Relaxed structures from a DFT study of Cr on Sc's site in Sc2O3 (Ia-3)

They can include metastable forms and reference structures, such as a clean host or a free molecule. Learned potentials proposed many of the starting structures, and made any amorphous part.

A periodic cell (CrO48Sc31, charge -3, net moment 4 μB), relaxed in HSE06 with forces of up to 0.13 eV/Å left:
80
Lattice="0 0 -9.8336 0 9.8336 0 9.8336 0 0" pbc="T T T"
Sc 4.947 4.931 -9.826
Sc 9.83 4.868 -9.819
Sc 2.445 7.723 -9.799
O 3.498 1.292 -8.869
O 6.308 3.613 -8.91
O 1.409 6.148 -8.9
O 8.49 8.562 -8.875
O 8.86 1.413 -8.581
O 0.973 3.489 -8.539
O 8.545 5.856 -8.482
O 5.776 6.248 -8.492
O 4.003 8.454 -8.523
O 6.193 0.942 -8.448
O 3.629 3.96 -8.447
O 1.386 8.744 -8.298
Sc 4.922 2.456 -7.733
Sc 0.009 7.365 -7.741
Sc 7.749 0.001 -7.428
Sc 2.116 4.902 -7.375
Sc 7.022 4.945 -7.427
Sc 2.821 9.795 -7.36
Sc 9.822 2.448 -7.055
Sc 4.918 7.365 -7.018
O 1.31 0.965 -6.339
O 8.548 3.983 -6.332
O 3.617 5.841 -6.284
O 6.217 8.898 -6.313
O 3.987 1.394 -6.203
O 5.856 3.547 -6.23
O 0.943 6.292 -6.214
O 8.895 8.434 -6.247
O 8.461 1.301 -5.9
O 1.395 3.616 -5.868
O 6.31 6.212 -5.852
O 3.538 8.53 -5.826
Sc 0.029 9.82 -4.971
Sc 4.942 0.009 -4.893
Sc 2.466 2.101 -4.921
Sc 7.377 2.809 -4.938
Sc 0.017 4.941 -4.906
Sc 4.931 4.92 -4.913
Sc 2.425 7.008 -4.884
Sc 7.372 7.755 -4.926
O 6.26 1.341 -4.069
O 3.552 3.609 -3.991
O 8.459 6.24 -4.003
O 1.366 8.54 -3.97
O 0.949 1.394 -3.656
O 8.507 9.037 -3.718
O 8.898 3.542 -3.646
O 1.35 5.765 -3.579
O 3.991 6.293 -3.613
O 5.835 8.439 -3.61
O 3.615 0.926 -3.523
O 6.226 3.983 -3.54
Sc 4.948 2.416 -2.827
Sc 9.612 7.542 -2.689
Sc 2.818 4.899 -2.46
Sc 7.759 4.928 -2.477
Sc 2.078 9.812 -2.441
Sc 7.127 9.622 -2.33
Sc 9.821 2.443 -2.125
Sc 4.921 7.363 -2.077
O 8.456 1.095 -1.534
O 1.315 3.946 -1.382
O 6.241 5.841 -1.389
O 3.595 8.887 -1.391
O 5.814 1.362 -1.292
O 3.989 3.51 -1.297
O 9.05 6.137 -1.335
O 0.994 8.422 -1.252
O 1.363 1.274 -0.964
O 8.435 3.626 -0.942
O 3.539 6.201 -0.934
O 6.144 8.51 -0.806
Sc 7.551 7.153 -0.237
Sc 7.375 2.091 -0.052
Sc 4.875 0.015 -0.01
Sc 2.453 2.782 -0.021
Cr 9.803 9.812 -0.049
